We ran PBE+D3(BJ) on ordered Hf0.5Zr0.5S1.5Se0.5 (space group P3m1, No. 156) (-1% uniaxial strain parallel to [0001]) and found that its calculated band gap is 0.41 eV.
When NbScBa2O6 (space group P4/mmm, No. 123) is calculated with SevenNet-l3i5 (machine-learned potential), the volume is 14.6 Å³ per atom.
When AgInTe2 (space group I-42d) is calculated with r2SCAN meta-GGA, the elastic constant C33 is 53.37 GPa, the elastic constant C44 is 20.13 GPa, the Poisson's ratio (Hill average) is 0.354, the longitudinal speed of sound in a polycrystal is 3.293 km/s, the transverse speed of sound in a polycrystal is 1.567 km/s and the elastic Debye temperature is 161.9 K. In the lab, it shows a longitudinal speed of sound of 3.159 km/s (diamond-like, ceramic, ultrasonic resonance interference), a transverse speed of sound of 1.504 km/s (polycrystal, 295 K, ultrasonic pulse-echo) and a Debye temperature of 155.9 K (extrapolated to 0 K).
We ran DFT (PBEsol) on Gd2O3 (space group P-4m2, No. 115) and found that its lattice constant a is 3.787 Å, its lattice constant c is 5.550 Å, its density is 7.561 g/cm³ and its mean distance to the nearest neighbour is 2.286 Å. Experimentally, Gd2O3 (cubic D5_3, Ia-3) has a density of 7.407 g/cm³.
When LiBiO3 (space group R-3c) (-2% biaxial strain in the (0001) plane) is calculated with HSE06@PBE, the calculated band gap is 1.80 eV. As measured, unstrained LiBiO3 (Pccn) has an optical gap of 1.7 eV (diffuse reflectance).
When hcp Co (space group P63/mmc) is calculated with DFT-LDA, the density of states within about 0.2 eV of the Fermi level is 0.911 states/eV per atom, the spin polarisation near the Fermi level is -62.36 % and the largest spin moment on one atom is 1.606 μB. Experiment gives Co (P63/mmc) an ordered moment of 1.71 μB (powder, for Co).
We ran DFT (PBEsol) on LiC6 (space group P6/mmm, No. 191) ((0001) in-plane biaxial strain of -1.5%) and found that its lowest optical phonon at the zone centre (negative if imaginary) is 236.0 cm⁻¹.
When NbZr2W3N6 (space group P3m1) is calculated with revPBE, the density of states within about 0.4 eV of the Fermi level is 0.476 states/eV per atom.
When CuO (space group P63/mmc, No. 194) is calculated with DFT-LDA (remark: doubtful: it relaxed to a cell whose proportions differ from the given one's by over 8%), the density of states within about 0.4 eV of the Fermi level is 0.950 states/eV per atom.
When Al2Hf4CN (space group P-3m1, No. 164) ((0001) in-plane biaxial strain of -2.4%) is calculated with PET-OMat-S (machine-learned potential), the volume is 15.7 Å³ per atom.
We ran DFT (PBE) on ZnPbS2 (space group P3m1, No. 156) and found that its energy of formation is -0.52 eV per atom.
We ran optB86b-vdW on AlInS3 (space group R3c, No. 161) ((0001) in-plane biaxial strain of +1%) and found that its calculated band gap is 1.55 eV.